First-principles data

Mg3Y2Au4 (P-3m1), (10-10) surface, 8.2 Å film; r2SCAN meta-GGA (remark: doubtful); electronic density of states near the Fermi level (within about 0.2 eV) 0.560 states/eV per atom
HfZrCrMn3 (R3m); DFT (PBEsol); volumetric mass density 9.661 g cm⁻³; average nearest-neighbour interatomic distance 2.549 angstrom; avg. distance from Zr to its 16 NNs 2.911 angstrom; avg. distance from Hf to its 16 NNs 2.911 angstrom
monoclinic VZn₂O₄(100) slab (No. 12), 15.2 Å film; HSE06 hybrid DFT; largest local spin magnetic moment μ_spin 0.888 μ_B
zircon-type BVO, Re substitutional on Bi (Re(Bi)), 1 in 6; r2SCAN meta-GGA; calculated max. energy gap near EF 1.153 eV; calculated HOMO-LUMO energy gap ΔEHL 0.150 eV
tetragonal NbTa₃Zr₂N₂ (No. 99); r2SCAN meta-GGA; electronic density of states near the Fermi level (within about 0.4 eV) 0.618 states/eV per atom; enthalpy of mixing ΔH_mix from the P4/nmm end members ZrNb₂N and ZrTa₂N -0.204 meV/atom
Fe2Co5Ge (Pbam), (100) surface, 9.7 Å film; HSE06 hybrid DFT (remark: doubtful); work function φ 4.0 eV
Fe2TlSe2 (I4/mmm), (100) surface, 3.6 Å film; DFT (PBEsol); work function φ 4.2 eV
monoclinic Co₃Sc₆As₂P (No. 5); BLYP (remark: doubtful: it includes the strain energy of another functional's geometry); enthalpy of mixing ΔH_mix from the Amm2 end members Sc₂CoAs and Sc₂CoP 2.974 meV/atom
orthorhombic SnNiSc(100) slab (No. 62), 6.6 Å film; r2SCAN meta-GGA; work function φ 4.1 eV
monoclinic InAgRbCl₆(100) slab (No. 5), 6.9 Å film; DFT (PBEsol); calculated E_gap 0.0 eV
Ag2CdSnS2Se2 (C2); EV93; calculated max. energy gap near EF 0.589 eV; calculated HOMO-LUMO energy gap ΔEHL 0.589 eV
tetragonal CuAg₄ (No. 123); EAM (force field); atomic volume 16 Å³/atom
monoclinic TiZr₂C₂(010) slab (No. 12), 7.0 Å film; r²SCAN+SOC; work function φ 3.7 eV
tetragonal Y₂MgCa(110) slab (No. 123), 7.9 Å film; r²SCAN+SOC; work function φ 3.1 eV
ZnInGe (P-1); DFT (PBEsol); lattice constant a 3.991 angstrom; b-axis length 5.443 angstrom; c-axis length 6.179 angstrom; volumetric mass density 7.135 g cm⁻³; average nearest-neighbour interatomic distance 2.679 angstrom; avg. distance from Ge to its 4 NNs 2.662 angstrom
orthorhombic In₂Ca₂SrGe(010) slab (No. 63), 17.5 Å film; r2SCAN meta-GGA; surface energy per unit area 0.4 J/m²
AgCu2SbSe4 (I-42m), Mg substituting for Ag, 1 in 4; r2SCAN meta-GGA; electronic density of states near the Fermi level (within about 0.4 eV) 0.273 states/eV per atom
Nb4N5 (I4/m), (100) surface, 3.4 Å film; r2SCAN meta-GGA; work function φ 3.0 eV
tetragonal Sn₂Ni₄Ca (No. 140), Bi substitutional on Sn (Bi(Sn)), 1 in 8; r2SCAN meta-GGA; lattice constant a 7.677 angstrom; c-axis length 7.795 angstrom; ⟨dNN⟩ (dopant site, 8-fold coordination) 2.652 angstrom; atomic volume change ΔΩ/Ω0 0.980 %
hexagonal AlSc₂ (No. 194), Ga substitutional on Al (Ga(Al)), 1 in 12; DFT (PBEsol); electronic density of states near the Fermi level (within about 0.4 eV) 1.111 states/eV per atom
orthorhombic Ti₂PbO₅ (No. 59); r2SCAN meta-GGA (remark: doubtful); conduction-band effective mass 1.48 m₀
rhombohedral Tl₂O (thallium(I) oxide) (No. 166), 2D slab, 2 layers; rev-vdW-DF2; ionization energy 4.9 eV
tetragonal Co₂La₂GeSi (No. 99); r2SCAN meta-GGA; bulk modulus K 54 GPa
monoclinic CdK₂Cl₄(100) slab (No. 12), 22.9 Å film; DFT (PBEsol); surface energy per unit area 0.2 J/m²
2H β-CuCNS; GW (G0W0@r²SCAN); calculated max. energy gap near EF 3.279 eV; calculated HOMO-LUMO energy gap ΔEHL 3.279 eV; vs experiment: band gap = 3.6 eV
hexagonal BaGe₂ (barium digermanide) (No. 191); r2SCAN meta-GGA (remark: doubtful: the k-mesh, or the interpolation on it, may be too coarse); lattice constant a 4.473 angstrom; c-axis length 4.908 angstrom; avg. distance from Ge to its 3 NNs 2.582 angstrom
Ta6WMo5 (Immm), Sc substituting for Ta (next to 7 Mo and 1 W), 8.33% Sc; HSE06 hybrid DFT; electronic density of states near the Fermi level (within about 0.4 eV) 0.733 states/eV per atom
tetragonal Ru₂SrBaO₆(100) slab (No. 121), 5.6 Å film; MACE-MPA-0 (machine-learned potential); surface energy per unit area 0.9 J/m²
orthorhombic Cu₃NiNb₂Ti₂ (No. 25); SevenNet-0 (machine-learned potential); θD from elastic constants 283.6 K
rhombohedral InScS₂(11-20) slab (No. 166), 3.7 Å film; r2SCAN meta-GGA; surface energy per unit area 0.5 J/m²
orthorhombic AlGaInSb₃(010) slab (No. 38), 8.7 Å film; DFT (PBEsol); work function φ 4.5 eV
rhombohedral Ag₄Pt₃ (No. 146), Au substitutional on Ag (Au(Ag)) (site 1 of 2), 1 in 16; r2SCAN meta-GGA; electronic density of states near the Fermi level (within about 0.4 eV) 0.599 states/eV per atom